DFT results

According to DFT (LDA), Li₂CdTe₂ (space group P2₁/m) has a hole mass (harmonic mean over directions) of 0.503 m_e.

According to DFT (r2SCAN), CaCoCuSi₂ (space group I4̄m2) has a calculated band gap of 0.00 eV.

According to hybrid DFT (HSE06), NaLiRaSnTe₄ (space group I4̄) has a volume of 36.2 Å³/atom.

According to rev-vdW-DF2, PbHgSnS₃ (space group P3m1) has a calculated band gap of 0.00 eV.

According to DFT (PBEsol), IrRhZnAl (space group P4₂22) (remark: doubtful) has a density of states within about 0.4 eV of the Fermi level of 0.329 states/eV per atom.

According to DFT (r2SCAN), Cu2TlSe2 (space group I4/mmm) has a lattice constant a of 3.857 Å, a lattice constant c of 14.29 Å, a density of 7.645 g/cm³ and a mean distance to the nearest neighbour of 2.645 Å. As measured, it has a = 3.857, c = 14.041 Å (300 K, powder X-ray diffraction).

According to DFT (PBEsol), Pt2Ni (space group Cmcm) has a bulk modulus of 262 GPa.

According to DFT (r2SCAN), ordered Si₀.₅Ge₁.₅N₂O (space group P1) has a mean electron effective mass of 0.37 m_e.

At the DFT (PBEsol) level, Sc2VAlO6 (space group R3) shows a density of states within about 0.2 eV of the Fermi level of 0.578 states/eV per atom, a spin polarisation near the Fermi level of 100 % and a largest spin moment on one atom of 1.714 μB.

According to DFT (PBEsol), RhPt₂AlGa (space group Cmmm) (under biaxial strain of -1.2% in the (100) plane) has a volume of 14.3 Å³/atom.

According to DFT (PBEsol), Nb₂PtCo₃ (space group R3̄m) (+2% axial strain along [11̄00] at fixed cross-section) has a density of states within about 0.2 eV of the Fermi level of 1.549 states/eV per atom, an energy relative to the unstrained cell of 6.711 meV/atom and a uniaxial stress, positive in tension of 8.221 GPa.

At the DFT (r2SCAN) level, K₃AsP₂ (space group C2/c) shows a calculated smallest direct gap of 0.729 eV.